When zinc-blende BeS in F-43m is calculated with r2SCAN+rVV10, the bulk modulus B_0 is 99 GPa. In the lab, it shows a bulk modulus of 105 GPa.
We ran DFT-r2SCAN on Ba2SiS4 (barium thiosilicate) in Pnma, No. 62 and found that its bulk modulus B_0 is 38 GPa.
We ran r2SCAN+rVV10 on ZrTaP in Pnma, No. 62 and found that its bulk modulus B_0 is 194 GPa.
When Ti3Zn2Ga in Cmmm, No. 65 is calculated with r2SCAN+rVV10, the bulk modulus B_0 is 121 GPa.